orthorhombic Co2Ni2Cu3 [Imm2] (uniaxial strain ∥ [001]: -1%) was studied in PBEsol, where its net moment equals 0.60 μB/atom.
Within r2SCAN, hexagonal CeNiSi [P63/mmc] is found to have a shear modulus (Hill average) of 39.50 GPa, a Young's modulus (Hill average) of 105.8 GPa, an elastic constant C11 of 182.4 GPa, an elastic constant C12 of 106.2 GPa, an elastic constant C13 of 79.20 GPa and an elastic constant C33 of 123.8 GPa.
AuCuBrI [P3m1] was studied in HSE06, where its mean electron mass equals 0.18 m_e.
Within PET-OMat-S (machine-learned potential), tetragonal PdCoPt2 [P4/mmm] is found to have a shear modulus (Hill average) of 74.07 GPa, a Young's modulus (Hill average) of 197.3 GPa, an elastic constant C11 of 263.3 GPa, an elastic constant C12 of 173.9 GPa, an elastic constant C13 of 157.9 GPa and an elastic constant C33 of 259.4 GPa.
orthorhombic Mn5Sn6 [Immm] (in the Mn5Ga6 lattice) was studied in HSE06 (remark: doubtful: it relaxed to a cell whose proportions differ from the given one's by over 8%), where its calculated band gap equals 0.00 eV.
Within EAM (force field), Ag5Al4 [I4/mmm] (remark: without LO-TO splitting) is found to have a top optical phonon of 254 cm-1.
tetragonal Ca3Sc2O6 [I4/mmm] was studied in DD-r²SCANH, where its calculated band gap equals 5.55 eV.
rhombohedral YCo2NiGa4 [R-3m] (uniaxial strain ∥ [0001]: -1%) was studied in MACE-MPA-0 (machine-learned potential), where its volume equals 15.1 Å³/atom.
Y3Co3In [Cmcm] was studied in r2SCAN, where its bulk modulus equals 68 GPa.
Within PET-OMAD-S (machine-learned potential), orthorhombic PbGe2Si5 [Pmm2] (uniaxial strain ∥ [001]: -1.2%) is found to have an energy relative to the unstrained cell of 0.756 meV/atom and a uniaxial stress, positive in tension of -0.847 GPa.
CoSb2-type iridium pernitride (uniaxial strain ∥ [010]: +0.5%) was studied in PBEsol, where its volume equals 9.1 Å³/atom.
cubic Li2ZnTi3O8 [P213] ((001) in-plane biaxial strain of -1.6%) was studied in r2SCAN, where its energy relative to the unstrained cell equals 3.161 meV/atom and its mean in-plane stress, positive in tension equals -3.110 GPa.
cubic UPt4Cu [F-43m] was studied in PBEsol, where its bulk modulus equals 227 GPa.
Within PET-MAD-S 1.6 (machine-learned potential), trigonal ordered In0.75Al0.25P0.5As0.5 [P3m1] is found to have a shear modulus (Hill average) of 30.78 GPa, a Young's modulus (Hill average) of 79.55 GPa, an elastic constant C11 of 105.9 GPa, an elastic constant C12 of 48.04 GPa, an elastic constant C13 of 33.37 GPa and an elastic constant C33 of 133.0 GPa.
Within HSE06, Na2MgBr2Cl2 [I4/mmm] is found to have a calculated band gap of 5.03 eV.
thiourea (CH4N2S) phase VI (under 2 GPa pressure) was studied in r²SCAN+D3(BJ), where its hole mass (harmonic mean over directions) equals 1.708 m_e.
Within optB88-vdW, TlNiInF6 [P312] is found to have a volume of 16.9 Å³/atom.
Within PBEsol, trigonal NiTi [P31m] (uniaxial strain ∥ [0001]: -1%) is found to have a density of states within about 0.4 eV of the Fermi level of 1.182 states/eV per atom, a largest spin moment on one atom of 0.000 μB, an energy relative to the unstrained cell of 0.453 meV/atom and a uniaxial stress, positive in tension of -0.886 GPa.
Within PBEsol, orthorhombic GdCoPbSi2 [Fmm2] is found to have a lattice constant a of 6.045 Å, a lattice constant b of 6.046 Å, a lattice constant c of 10.07 Å, a density of 8.657 g/cm³ and a mean distance to the nearest neighbour of 2.461 Å.
orthorhombic plutonium [Fddd] was studied in LDA+SOC (remark: doubtful: it relaxed to a cell whose proportions differ from the given one's by over 8%), where its lowest optical phonon at the zone centre (negative if imaginary) equals 147.5 cm⁻¹.
In the lab, MnS (Fm-3m) at ambient pressure shows a density of 4 g/cm³ (green form). Within PBEsol, MnS [P42/mnm] (at 10 GPa) is found to have a lattice constant a of 6.525 Å, a lattice constant c of 2.977 Å, a density of 4.559 g/cm³, a mean distance to the nearest neighbour of 2.164 Å, a shortest distance from Mn to its first shell of neighbours of 2.163 Å and a longest distance from Mn to its first shell of neighbours of 2.181 Å.
Within HSE06+D3(BJ), triclinic C13H6Se12 [P-1] (in the C13H6S12 lattice) (remark: doubtful) is found to have a calculated smallest direct gap of 1.170 eV.
Experimentally, unstrained Bi2Se2Te (alloy, R-3m) has a band gap of 0.25 eV (ARPES at 10-80 K). skippenite (Bi2Se2Te) [R-3m] (+3.6% uniaxial strain along [0001], other dimensions held) was studied in r²SCAN+D3(BJ), where its calculated smallest direct gap equals 1.186 eV.
Within PBEsol, rhombohedral Ga2Al5P7 [R3m] is found to have a transverse speed of sound in a polycrystal of 4.085 km/s and an elastic Debye temperature of 495.3 K.
Within MACE-MPA-0 (machine-learned potential), orthorhombic Rh6NiPt [Cmmm] is found to have an energy of formation of 0.00 eV/atom.
Within PET-OMat-S (machine-learned potential), BaGd2Te3 [C2/m] is found to have an energy of formation of -1.52 eV/atom.
Within EAM (force field), monoclinic Pt3Cu7 [Cm] is found to have a shear modulus (Hill average) of 42.88 GPa, a Young's modulus (Hill average) of 117.0 GPa, a Poisson's ratio (Hill average) of 0.364, a longitudinal speed of sound in a polycrystal of 3.788 km/s, a transverse speed of sound in a polycrystal of 1.750 km/s and an elastic Debye temperature of 254.8 K.
triclinic C6H6N4O2 [P-1] (under 4 GPa pressure) was studied in HSE06+D3, where its longest distance from N to its first shell of neighbours equals 1.330 Å and its change in volume equals -13.48 %.
Within MACE-MPA-0 (machine-learned potential), cubic TaMo2 [Fd-3m] is found to have a volume of 16.7 Å³/atom.
Within PBEsol, tetragonal TiTaNiGa5 [P4/mmm] (in the TiTaNiAl5 lattice) is found to have a density of states within about 0.2 eV of the Fermi level of 0.754 states/eV per atom, a spin polarisation near the Fermi level of -2.40 %, a shear modulus (Hill average) of 63.78 GPa, a Young's modulus (Hill average) of 164.1 GPa, an elastic constant C11 of 196.4 GPa and an elastic constant C12 of 110.4 GPa.
Within r2SCAN, CsSnBr3 [P4/mbm] is found to have a volume of 39.3 Å³/atom.
α-nickel molybdate ((001) in-plane biaxial strain of +2.4%) was studied in HISS, where its mean electron mass equals 3.55 m_e.